Simulation summary

| Crystal | Space group | System | Functional | Remark | Result | measured |
|---|---|---|---|---|---|---|
| SrZnOsO<sub>4</sub> (strontium zinc osmium oxide) | I4mm | at 6 GPa | DFT-PBEsol | - | volume 12.3 Å³/atom | - |
| In4B2As3Sb3 | C2 | - | DFT-PBEsol | - | volume 24.6 Å³/atom | - |
| Ge<sub>2</sub>SeTe | Cm | Cm order with 56% unlike pairs | DFT-r2SCAN | - | volume 26.0 Å³/atom | - |
| Fe-Ni-Zn compound Fe<sub>3</sub>Ni<sub>5</sub>Zn<sub>2</sub> | P4/mmm | +1.5% biaxial strain in the (001) plane | DFT-PBE | - | lattice constant a 2.619 Å; lattice constant c 17.16 Å; density 8.352 g/cm³; mean distance to the nearest neighbour 2.511 Å; shortest distance from Fe to its first shell of neighbours 2.495 Å; longest distance from Fe to its first shell of neighbours 2.619 Å | - |
| Ca<sub>5</sub>Ga<sub>2</sub>As<sub>6</sub> (calcium gallium arsenide) | Pbam | -2.4% biaxial strain in the (100) plane | PBE0 | - | computed smallest direct gap 1.463 eV | - |
| Ba<sub>2</sub>PCl | R-3m | +3% uniaxial strain along [1-100] | DFT-PBE | without LO-TO splitting | highest zone-center phonon 217 cm-1 | - |
| tetragonal tungstia | P4/ncc | - | DFT-PBE | doubtful | mean distance to the nearest neighbour 1.842 Å | - |
| Sc<sub>3</sub>InN<sub>4</sub> (scandium indium nitride) | Cmmm | - | DFT (LDA) | - | density 5.662 g/cm³; mean distance to the nearest neighbour 2.210 Å; lattice constant a 6.289 Å; lattice constant b 8.988 Å; lattice constant c 3.172 Å; mean distance from the In site to its 6 nearest neighbours 2.285 Å | - |
| Ti2Nb3VN6 | P3m1 | - | DFT-PBE | - | density of states within about 0.4 eV of the Fermi level 0.498 states/eV per atom | - |
| Mg<sub>4</sub>ZnO<sub>5</sub> (magnesium zinc oxide) | R-3m | -1.5% uniaxial strain along [0001], other dimensions held | DFT-PBEsol | - | energy relative to the unstrained cell 2.469 meV/atom; uniaxial stress, positive in tension -5.207 GPa | - |
| Ba<sub>2</sub>ZrTiO<sub>6</sub> (barium zirconium titanium oxide) | Fm-3m | at 10 GPa | DFT-PBE | doubtful | lowest optical phonon at the zone centre (negative if imaginary) 108.1 cm⁻¹ | - |
| zinc-blende copper monobromide | - | +2% biaxial strain in the (111) plane | DFT-PBEsol | - | volume 22.4 Å³/atom | unstrained CuBr (F-43m): volume 23.09 Å³/atom (diffraction) |
| ZrGeO4 | I41/a | - | HSE06@PBE | - | computed band gap 5.97 eV | - |
| beta-zinc metaphosphate | - | +0.5% uniaxial strain along [010] | DFT-PBEsol | - | lattice constant a 7.673 Å; lattice constant b 7.703 Å; lattice constant c 16.43 Å; density 3.056 g/cm³; mean distance to the nearest neighbour 1.563 Å; shortest distance from P to its first shell of neighbours 1.488 Å | ZnP2O6 (Cc): a = 7.635, b = 7.608, c = 16.335 Å (single crystal, 293 K, single-crystal X-ray diffraction, on the paper's own axes); unstrained ZnP2O6 (amorphous): density 2.88 g/cm³ (melt-quenched glass) |
| RuCo<sub>3</sub>PdSi<sub>10</sub> (ruthenium cobalt palladium silicide) | Imm2 | - | MACE-MPA-0 (machine-learned potential) | - | formation energy -0.39 eV/atom | - |
| Zr3NiSi4 | Pm | - | DFT-PBEsol | - | volume 16.2 Å³/atom | - |
| Lu2Cr4Si3P2 | Ibam | - | DFT-PBE | - | formation energy -0.49 eV/atom | - |
| Al<sub>2</sub>B<sub>2</sub>SbP<sub>3</sub> | Fmm2 | - | DFT-PBEsol | - | lattice constant a 7.097 Å; lattice constant b 7.254 Å; lattice constant c 10.74 Å; density 3.486 g/cm³; mean distance to the nearest neighbour 2.142 Å | - |
| Hf<sub>2</sub>CSi | Pmmn | at 12 GPa | PET-OMat-S (machine-learned potential) | - | volume 14.7 Å³/atom | - |
| magnesium metagermanate ilmenite | - | - | rigid-ion Morse (force field) | - | shear modulus (Hill average) 91.35 GPa; Young's modulus (Hill average) 235.8 GPa; elastic constant C11 379.0 GPa; elastic constant C12 145.8 GPa; elastic constant C13 89.96 GPa; elastic constant C33 304.4 GPa | - |
| TiZr<sub>2</sub>S<sub>6</sub> (titanium zirconium sulfide) | - | freestanding sheet | DFT-PBEsol | - | computed smallest direct gap 0.595 eV | - |
| TaSiC<sub>2</sub> | P6<sub>3</sub>mc | - | PET-MAD-S 1.6 (machine-learned potential) | without LO-TO splitting | highest zone-center phonon 779 cm-1 | - |
| Pb2AlNbO6 | P4/mmm | +3.6% biaxial strain in the (110) plane | PBE0@PBE | - | computed smallest direct gap 3.271 eV | - |
| CdHgZn<sub>2</sub>S<sub>4</sub> (cadmium mercury zinc sulfide) | P3m1 | - | DFT-PBEsol | - | computed smallest direct gap 0.604 eV | - |
| Co<sub>3</sub>NiGe<sub>4</sub> (cobalt nickel germanide) | R3 | - | DFT-PBEsol | doubtful: the k-mesh, or the interpolation on it, may be too coarse | density of states within about 0.2 eV of the Fermi level 0.437 states/eV per atom | - |
| Rb<sub>3</sub>Ge<sub>3</sub>Br<sub>2</sub>ClI<sub>6</sub> | Cm | +0.75% biaxial strain in the (001) plane | DFT-PBE | - | hole mass (harmonic mean over directions) 0.047 m_e | - |
| lanthanum diantimonide | Cmce | +2.4% biaxial strain in the (001) plane | DFT-PBEsol | - | volume 30.0 Å³/atom | - |
| rock-salt hafnium(III) nitride | Fm-3m | - | DFT (LDA) | without LO-TO splitting | highest zone-center phonon 524 cm-1 | - |
| SnGe2 | P-6m2 | +2% biaxial strain in the (0001) plane | DFT-PBE | - | volume 28.8 Å³/atom | - |
| NaCl-type strontium monoxide | - | -2% uniaxial strain along [001] | HSE06@PBE | - | computed band gap 4.90 eV | unstrained SrO (rock-salt, Fm-3m): band gap 5.9 eV |
| SnPtS4 | - | sheet, +2% uniaxial strain along a shortest lattice vector | DFT-HSE06 | - | computed smallest direct gap 2.615 eV | - |
| InGaSb<sub>2</sub> (indium gallium antimonide) | P3m1 | -2% biaxial strain in the (0001) plane | DFT-PBE | - | volume 32.2 Å³/atom | - |